βII-VLi$_3$O$_4$ was studied in r²SCAN+rVV10, where its volume equals 10.3 Å³/atom. In experiments on it, the volume is 10.65 Å³/atom (diffraction).
ScZr3N4 (Pm-3m) was studied in DFT (PBEsol), where its formation energy equals -2.00 eV/atom.
Within r²SCAN+rVV10, Zn$_2$MgS$_3$ (Cmc2$_1$, no. 36) is found to have a flatness of the equilibrium shape of 1.05, a mean surface energy of the equilibrium shape of 0.74 J/m² and a formation energy of a 5 nm particle of -1.063 eV per atom.
SrV3O6 (Immm) was studied in HSE06 hybrid DFT, where its calculated band gap equals 1.19 eV.
Within r2SCAN meta-GGA, Cd$_3$PdLi(001) (Cmcm, no. 63) is found to have a work function of 3.96 eV.
Mg2ZnO3 (P-3m1) (ion: Ni2+, site: Zn) was studied in NEVPT2, where its energy of Ni²⁺'s ³T2 band equals 1.13 eV, its energy of Ni²⁺'s ³T1(F) band equals 1.90 eV and its energy of Ni²⁺'s ³T1(P) band equals 3.45 eV.
Within r²SCAN+rVV10, Ag2SnTe2S (Cmc21) is found to have a formation energy of -0.16 eV/atom.
LaHCl$_2$ (P6$_3$/mmc, no. 194) was studied in r²SCAN+rVV10, where its volume equals 22.6 Å³/atom.
GaCo$_4$Fe$_7$ (P4/mmm, no. 123) was studied in r2SCAN meta-GGA, where its surface energy of the lowest termination of the easiest face equals 1.50 J/m².
AlInHgO$_4$ (Imma, no. 74) was studied in r2SCAN meta-GGA, where its bulk modulus equals 154 GPa.
NiAs-type IrSb(10-10) was studied in r2SCAN meta-GGA, where its adsorption energy of H by r2SCAN equals -0.55 eV, its adsorption energy of S by r2SCAN equals -0.42 eV and its adsorption energy of H less that of S by r2SCAN equals -0.13 eV.
Within DFT (PBEsol), Ni$_2$LaP$_2$(001) (I4/mmm, no. 139) (no spin) is found to have a work function of 2.11 eV.
Within r2SCAN meta-GGA, ScCuBaTe$_3$ (Cmcm, no. 63) (no spin) is found to have a bulk modulus of 41 GPa.
PtKGe$_2$ (Cmcm, no. 63) was studied in r2SCAN meta-GGA, where its density equals 7.08 g/cm³, its energy above competing phases equals 60 meV/atom, its cohesive energy equals 3.92 eV/atom and its states at Fermi level equals 0.40 per eV per atom.
1T-ZrTe$_2$ was studied in r²SCAN+rVV10, where its exfoliation energy equals 21.3 meV/Å² and its exfoliation energy without the dispersion term equals 5.5 meV/Å².
Within r2SCAN meta-GGA, Zn$_{16}$H (P3m1, no. 156) (no spin) is found to have a calculated band gap of 0.00 eV.
Nb$_3$Ge$_2$(211) (P4/mbm, no. 127) was studied in r2SCAN meta-GGA, where its work function equals 4.20 eV.
Within HSE06 hybrid DFT, Ag$_3$AsS$_4$ (Pmn2$_1$, no. 31) is found to have a calculated least direct gap of 1.75 eV and a calculated band gap with spin-orbit coupling of 1.71 eV.
Within r2SCAN meta-GGA, Hg2SnSiP4 (I-4) is found to have an energy of the cheapest swap of two unlike atoms of 0.27 eV.
Ni$_6$Ho$_3$Si$_2$ (Im-3m, no. 229) was studied in r2SCAN meta-GGA, where its bulk modulus equals 133 GPa.
Within r2SCAN meta-GGA, Sn$_5$Sr$_2$Li$_3$(001) (Ibam, no. 72) is found to have a work function of 3.82 eV.
MoBa$_3$N$_4$ (Pbca, no. 61) was studied in HSE06 hybrid DFT, where its formation energy equals -0.90 eV/atom.
Within r²SCAN+rVV10, AgOsPr$_4$ (F-43m, no. 216) is found to have a bulk modulus of 59 GPa.
Hf$_4$BaN$_6$ (Cmcm, no. 63) was studied in r2SCAN meta-GGA, where its volume equals 13.6 Å³/atom.
WScO$_4$ (P-1, no. 2) was studied in r2SCAN meta-GGA, where its bulk modulus equals 193 GPa.
Within r²SCANh, HgTeO$_3$ (P-1, no. 2) is found to have a calculated band gap of 3.43 eV.
Sr2Ru2O7 (Fd-3m) was studied in r2SCAN meta-GGA, where its net magnetic moment equals 0.02 μB/atom.
The (11-20) surface of Th2Mg3Cd (P63/mmc) was studied in r²SCAN+rVV10, where its surface energy equals 1.21 J/m2.
Within HISS, LiAlTe2 (I-42d) is found to have a calculated band gap by HISS of 3.34 eV and a calculated excess of the least direct gap over the band gap by HISS of 0.00 eV.
In$_3$AsSe$_2$ (Immm, no. 71) was studied in r2SCAN meta-GGA, where its volume equals 24.2 Å³/atom.
Within GW (G₀W₀@r²SCAN), Zn3Ta2O8 (C2/c) (start: r²SCAN) is found to have a calculated band gap of 5.82 eV. Measurements on it find a band gap of 4.5 eV (powder, UV-Vis diffuse reflectance).
Within the study of adsorption in HSE06+D4 (starting from r²SCAN's structures), dolomite-type SrSnB$_2$O$_6$(10-14) (R-3, no. 148) (slab: large) is found to have an adsorption energy of NH3 by HSE06+D4 of -1.44 eV.